| crystal | space group | case | functional | remark | result | measured |
|---|---|---|---|---|---|---|
| L12 PdCu3 | Pm-3m | - | PET-OMat-S (machine-learned potential) | - | volume 12.8 Å³ per atom | volume 12.56 Å³/atom (diffraction) |
| boron nitride | P63/mmc | (0001) in-plane biaxial strain of -1% | r2SCAN+rVV10 | - | energy relative to the unstrained cell 6.416 meV/atom; mean in-plane stress, positive in tension -11.85 GPa | - |
| CoCuIn | P3m1 | - | PBEsol | - | net magnetic moment 0.30 μB per atom | - |
| cubic CsHgCl3 | - | uniaxial [110] strain of +0.75% | PBEsol+D3 | without LO-TO splitting | highest zone-center phonon frequency 242 cm⁻¹ | - |
| Pb3S2Se | I4/mmm | - | PET-OMAD-S (machine-learned potential) | without LO-TO splitting | highest zone-center phonon frequency 177 cm⁻¹ | - |
| HfZrTaS6 | - | free-standing 2D crystal | PBEsol | - | work function 5.34 eV | - |
| LuCoGa5 | P4/mmm | -2% uniaxial strain along [001] | PBE | - | mean transverse strain 0.569 % | - |
| zinc-blende gallium monoarsenide | - | (110) in-plane biaxial strain of +0.75% | LDA | - | energy relative to the unstrained cell 1.219 meV/atom; mean in-plane stress, positive in tension 1.169 GPa | - |
| VSeTe | - | sheet | r2SCAN+rVV10 | - | largest spin moment on one atom 1.241 μB | - |
| MgHgZnTe3 | Imm2 | uniaxial [010] strain of -2% | PBEsol | - | mean electron effective mass 0.07 electron masses | - |
| orthorhombic NiGe | Pnma | -0.75% biaxial strain in the (001) plane | PBE | - | longest distance from Ge to its first shell of neighbours 2.525 Å; strain normal to the (001) plane 0.756 % | - |
| distrontium nitride | R-3m | uniaxial [0001] strain of +1% | PBEsol | - | volume 28.9 Å³ per atom | - |